Simulation summary

Calculations on a neutral missing Si atom (V_Si) (site 7 of 7) in CSi11 in Pmm2, orthorhombic (48-site supercell, μ_Si at the Si-rich limit) with MACE-MPA-0 (machine-learned potential) yield a formation energy of 1.20 eV.

Calculations on neutral antisite Fe on the Ta sublattice (Fe_Ta) (8-fold site) in intermetallic Ta3W2Fe in P4/mmm, tetragonal (pure-element reservoirs, 24-atom supercell) with MS-B86bl (remark: doubtful: it includes the strain energy of another functional's geometry) yield a formation energy of 1.39 eV.

With HSE06+D3(BJ), we obtain for a sheet of W3Mo2S10 in Cm (2 layers) (remark: doubtful) an electron affinity of 4.01 eV.

With optPBE-vdW, we obtain for a sheet of SiSb2Te4 in R-3m (1 layer) a heat of formation of 0.02 eV per atom.

With r2SCAN+D4, we obtain for BaSrTl4O4 (barium strontium thallium oxide) in P2/m, monoclinic (remark: doubtful: it includes the strain energy of another functional's geometry) an alloy formation enthalpy from the R-3m parent compounds SrTl2O2 and BaTl2O2 of 6.324 meV atom⁻¹.

With MACE-MPA-0 (machine-learned potential), we obtain for CsRb3SSe4Te in Cm, monoclinic a G_Hill of 6.26 GPa, a Young's modulus E in the Hill approximation of 16.17 GPa, a frequency of the highest optical mode at Γ in the computed cell of 324.5 cm⁻¹, an alloy formation enthalpy from the Cm parent compounds Rb4TeSSe4 and Cs4TeSSe4 of -0.034 meV atom⁻¹, a Voigt-Reuss-Hill Poisson ratio ν_VRH of 0.292 and a longitudinal sound speed in the polycrystalline material of 2.383 km/s.

With r²SCAN, we obtain for a (010) film of Pt2B (about 8 Å thick, with Ni for the outermost Pt) an E_vac − E_F of 4.65 eV.

Calculations on a Si substitutional on Mg (Si_Mg) in post-perovskite GeMgO3 in Cmcm, orthorhombic (1 out of 6) with HSE yield a theoretical largest energy gap near the Fermi level of 2.656 eV and a theoretical occupied-unoccupied gap of 1.645 eV. Experiment gives undoped GeMgO3 (Pbca) an optical gap of 5.68 eV (polycrystal, 295 K, diffuse reflectance).

With TM, we obtain for AlGaIr2MgNiZr3 in Pm, monoclinic (remark: doubtful: it includes the strain energy of another functional's geometry) a heat of formation of -0.68 eV per atom.

Calculations on intermetallic Y6Rh5Pd in Cmmm, orthorhombic with PET-OMat-S (machine-learned potential) yield an atomic volume of 20.5 Å3/atom.

Calculations on a neutral Al vacancy (site 2 of 2) in Zn3Al2Te6 in R3 (33-atom cell, from the pure elements) with GGA-PBEsol yield a formation energy of 3.00 eV.

Calculations on intermetallic Au6Ag2In in C2/m, monoclinic with HISS (remark: doubtful) yield a density of states within about 0.2 eV of the Fermi energy of 0.191 states/eV per atom.

Calculations on intermetallic Sc4RhPd3 (110) in P4/mmm, tetragonal (thickness t = 9.1 Å) with r2SCAN+SOC yield an E_vac − E_F of 3.70 eV.

With GGA-PBEsol, we obtain for Zr3Pt3Zn2Ga in Amm2 a density of states within about 0.4 eV of the Fermi energy of 0.555 states/eV per atom.

With r²SCAN, we obtain for an O substitutional on N (O_N) in N2SiTi4 in Cmcm, orthorhombic (1 out of 12) a density of states within about 0.4 eV of the Fermi energy of 0.502 states/eV per atom.

Calculations on a neutral Ge vacancy (4-fold site) in Y2Pt4Ge3Si in P-4m2 (30-atom cell) with r2SCAN+rVV10 yield a density of states within about 0.4 eV of the Fermi energy of 0.463 states/eV per atom.

Calculations on a 2D slab of HfZr2TiS8 (hafnium zirconium titanium sulfide) in Pm, monoclinic (1 layer thick) with HISS yield a VBM depth below vacuum of 7.29 eV.

Calculations on the (11-20) face of KIrSe2 (potassium iridium selenide) in R-3m, rhombohedral (thickness t = 9.7 Å) with N12-SX yield a theoretical electronic band gap of 1.04 eV.

Calculations on a W substitutional on Ta (W_Ta) (next to 12 Co and 4 Ta) in intermetallic TiTa3Co8 in P-4m2, tetragonal (1 out of 6) with r²SCAN yield a density of states within about 0.4 eV of the Fermi energy of 1.065 states/eV per atom, a near-E_F spin polarization of -5.87 %, a total magnetic moment per cell of 23.44 Bohr magnetons and a largest single-site spin moment (m_max) of 1.540 Bohr magnetons.

Calculations on Ir substituting for Ag in Ag2O3 in Fdd2 (1 in 12) with r²SCAN (remark: doubtful) yield a substitution energy E_sub of -1.73 eV.

Calculations on Cu2RhSe4 (copper rhodium selenide) in P2/m, monoclinic with r2SCAN+D3(BJ)-ATM yield a density of states within about 0.2 eV of the Fermi energy of 0.430 states/eV per atom.

With HISS, we obtain for the (101) surface of Mn2FeB2 in P4/mbm (5.1 Å film) (remark: doubtful: it includes the strain energy of another functional's geometry) a γ_surf of 2.56 J/m2.

Calculations on a Hf substitutional on Sr (Hf_Sr) in BaSrRhGe (barium strontium rhodium germanide) in R3m, rhombohedral (1 out of 7) with HSE (remark: doubtful) yield a substitution energy E_sub of 0.36 eV.

With GGA-PBEsol, we obtain for Nb2Ir6Al3Si in I4mm a density of states within about 0.4 eV of the Fermi energy of 0.247 states/eV per atom.

Calculations on a slab cut parallel to the (110) plane of COTi2 (slab thickness of about 8 Å) with HISS (remark: doubtful: this k-mesh is coarse for a metal) yield an E_vac − E_F of 3.11 eV.

With r²SCAN, we obtain for intermetallic TiTa4Mn5 in P4/mmm, tetragonal (remark: without LO-TO splitting) an ω_max(Γ) of 341 cm⁻¹.

Calculations on the (101) surface of bct Sn in I4/mmm (12.8 Å film) with r2SCAN+SOC yield a density of states within about 0.2 eV of the Fermi energy of 0.564 states/eV per atom.

With GGA-PBEsol, we obtain for a Ga substitutional on Al (Ga_Al) in Co3Al2Si (cobalt aluminum silicide) in P4/mmm, tetragonal (1 out of 8) a density of states within about 0.4 eV of the Fermi energy of 0.515 states/eV per atom, a near-E_F spin polarization of 12.36 %, a total magnetic moment per cell of 4.735 Bohr magnetons and a largest single-site spin moment (m_max) of 0.505 Bohr magnetons.

With r2SCAN+rVV10, we obtain for the (100) face of YTaO4 (yttrium tantalum oxide) in Pmn2_1, orthorhombic (thickness t = 7.1 Å) a γ_surf of 1.17 J/m2.

With r²SCAN, we obtain for MgO4S (100) in I4_1/amd, tetragonal (thickness t = 9.9 Å) a γ_surf of 0.37 J/m2.

With HSE, we obtain for a neutral missing Sr atom (V_Sr) in SrLaGe4 (strontium lanthanum germanide) in I-4m2, tetragonal (pure-element reservoirs, 30-atom supercell) (remark: doubtful: it includes the strain energy of another functional's geometry) a formation energy of 2.83 eV.

With r²SCAN, we obtain for As6BGa3In6P4 in C2, monoclinic a hole eff. mass (directional harmonic avg.) of 0.124 m_0 and an alloy formation enthalpy from the Imm2 parent compounds In3Ga2P2As3 and In3B2P2As3 of -1.871 meV atom⁻¹.